{"compound": "ZrGe2SiO8", "space_group": "Cmm2", "method": "PET-OMAD-S (machine-learned potential)", "volume per atom [A^3/atom]": 9.8}
{"compound": "CdI2-type PtSe2", "method": "PBE+D3(BJ)", "N(E) within ~0.2 eV of EF [states/eV per atom]": 0.238, "direction-averaged ωp [eV]": 2.932, "ab-plane unscreened plasma frequency [eV]": 3.077, "free-carrier plasma energy in the c direction [eV]": 2.617, "orientationally averaged ρλ figure of merit [10⁻¹⁶ Ω m²]": 28.10, "resistivity–mean free path product in the basal plane [10⁻¹⁶ Ω m²]": 26.64, "measured": "plasma energy 1.09 eV (in the basal plane, 10 K, Drude-Lorentz fit to infrared conductivity), plasma energy 1.09 eV (in the basal plane, at 10 K, from infrared reflectivity, on a single crystal)"}
{"compound": "Cu2Se", "space_group": "Pn-3m", "method": "DFT-r2SCAN", "elastic stiffness constant C11 [GPa]": 55.60, "elastic stiffness constant C12 [GPa]": 58.34, "elastic stiffness constant C44 [GPa]": 0.55}
{"compound": "Sn11Si", "space_group": "Cm", "method": "DFT-PBE", "avg. NN distance at the Sn site (4 neighbors) [angstrom]": 2.854}
{"compound": "Ge4SSe3", "space_group": "Pm", "method": "rev-vdW-DF2", "volume per atom [A^3/atom]": 23.0}
{"compound": "AlWN2", "space_group": "P-3m1", "method": "DFT-PBE", "volume per atom [A^3/atom]": 9.4}
{"compound": "monoclinic WO3", "space_group": "P21/c", "system": "at p = 2 GPa", "method": "HSE06@PBE", "computed direct gap Eg,dir [eV]": 3.139, "measured": "WO3 (P21/c) at ambient pressure: smallest direct gap 3.5 eV (direct optical gap, photoelectrochemical)"}
{"compound": "willemite-II Si3N4", "space_group": "I-43d", "system": "at 15 GPa", "method": "DFT-PBE", "static k value": 9.4, "measured": "Si3N4 (amorphous) at ambient pressure: static permittivity 7.5 (298 K)"}
{"compound": "trigonal Se", "system": "biaxial ε∥ = -1.6%, (0001) plane", "method": "PBE+D3(BJ)", "perpendicular strain ε⊥ along the (0001) normal [%]": 0.904}
{"compound": "HfZrSi2", "space_group": "P21/m", "system": "biaxial ε∥ = +0.5%, (001) plane", "method": "CHGNet 0.3.0 (machine-learned potential)", "E_strain [meV/atom]": 0.354, "average in-plane normal stress (+ tensile, − compressive) [GPa]": 0.663}
{"compound": "Ti4NbN5", "space_group": "C2/m", "system": "under uniaxial strain of -1% in the [100] direction", "method": "DFT-PBE", "N(E) within ~0.2 eV of EF [states/eV per atom]": 0.433, "E_strain [meV/atom]": 1.181, "σ (uniaxial, tension positive) [GPa]": -3.749}
{"compound": "Ti6InSb", "space_group": "P-6m2", "system": "at p = 7.5 GPa", "method": "DFT (LDA)", "computed band-gap energy [eV]": 0.00}
{"compound": "WMoS3Te", "space_group": "P3m1", "system": "biaxial ε∥ = +0.8%, (0001) plane", "method": "PBE+D3(BJ)", "lattice parameter a [angstrom]": 3.259, "c lattice constant [angstrom]": 25.02, "ρ [g/cm3]": 7.269, "mean nearest-neighbour distance [angstrom]": 2.468, "shortest bond length from S to its first coordination sphere [angstrom]": 2.405, "distance from S to its farthest first-shell neighbor [angstrom]": 2.431}
{"compound": "SnGe5N8", "space_group": "R-3m", "system": "+2% axial strain along [1-100] at fixed cross-section", "method": "DFT-PBEsol", "electron band mass [mₑ]": 0.13}
{"compound": "Sn2CGe", "space_group": "R3m", "method": "DFT-PBEsol", "lattice parameter a [angstrom]": 3.899, "c lattice constant [angstrom]": 19.84, "ρ [g/cm3]": 6.141, "mean nearest-neighbour distance [angstrom]": 2.316, "shortest bond length from Sn to its first coordination sphere [angstrom]": 2.197, "distance from Sn to its farthest first-shell neighbor [angstrom]": 2.331}
{"compound": "Ge2Si3", "space_group": "R3m", "system": "biaxial ε∥ = +2%, (0001) plane", "method": "DFT-PBEsol", "volume per atom [A^3/atom]": 21.7}